First-principles data

BEEF-vdW predicts that monoclinic Mo3NbS7Se (Cm, monoclinic) has a DOS within ~0.4 eV of EF of 0.311 states/eV per atom.

r²SCAN gives Cl substituting for Se (next to 3 Cd and 1 Zn) in Cd3ZnSe2Te2 (Pm) (1 in 8) an energy of substitution of 0.83 eV.

HSE12s predicts that a (010)-oriented film of CaO3 (thickness ≈ 9 Å) has a theoretical VBM–CBM gap of 5.27 eV.

AM05 predicts that neutral interstitial Tl in rhombohedral TlAgNa2F6 (R3, rhombohedral) (30-atom supercell, referenced to the pure elements) (remark: doubtful: it includes the strain energy of another functional's geometry) has an E_f of 0.32 eV.

HISS predicts that the (100) face of tetragonal MgBa2S2I2 (I4/mmm, tetragonal) (slab thickness = 12.4 Å) has a theoretical VBM–CBM gap of 3.29 eV.

HSE gives orthorhombic ZnMgS2 (Pmc21, orthorhombic) a ΔEf of -1.24 eV/atom.

HSE gives substitutional Nb on the Mo site (site 2 of 2) in tetragonal Mo3V5 (P4/mmm, tetragonal) (sublattice concentration 1/12) an energy of substitution of 0.57 eV.

GGA-PBEsol predicts that substitutional Ni on the Ru site in cubic ruthenium(IV) oxide (Pa-3, cubic) (sublattice concentration 1/16) has a DOS within ~0.4 eV of EF of 0.514 states/eV per atom.

r²SCAN-L gives a neutral Ga-site vacancy (3-fold site) in monoclinic Ga9Sr5 (C2/m, monoclinic) (supercell of 42 atoms, under strontium-rich conditions) (remark: doubtful: it includes the strain energy of another functional's geometry) an E_f of 1.04 eV.

HSE gives the (11-20) face of hexagonal CoIr (P-6m2, hexagonal) (slab thickness = 6.6 Å) a net magnetization of 1.44 μ_B/atom.

r²SCAN predicts that a (001) film of Cr2Rh5 (about 10 Å thick ({11-23} on the underlying hexagonal axes), with Au for the outermost Rh) (remark: doubtful) has an E_vac − EF of 4.62 eV.

r²SCAN+rVV10 predicts that a 2D sheet of monoclinic SnGeS2Se2 (P21/m, monoclinic) (4L) has a theoretical VBM–CBM gap of 0.65 eV.

r²SCAN+D3(BJ) predicts that substitutional vanadium on the Sn site (site 2 of 2) in trigonal Sn2NbHfS8 (P3m1, trigonal) (sublattice concentration 1/6) (remark: doubtful) has an energy of substitution of -1.05 eV.

HSE predicts that the (11-20) face of rhombohedral Al4Cu (R-3m, rhombohedral) (slab thickness = 11.2 Å) has a DOS within ~0.2 eV of EF of 0.333 states/eV per atom.

SCAN+rVV10 gives a neutral K interstitial in KNa2BiBr6 (R3) (30-atom cell) a total magnetization of the cell of 0.985 μB and a maximum atom-resolved spin moment of 0.407 μB.

r²SCAN predicts that the (11-20) face of diyttrium carbide electride (slab thickness = 5.3 Å) has an E_vac − EF of 2.97 eV. Experiment gives Y2C (R-3m) a work function of 2.9 eV (polycrystal, photoelectron spectroscopy).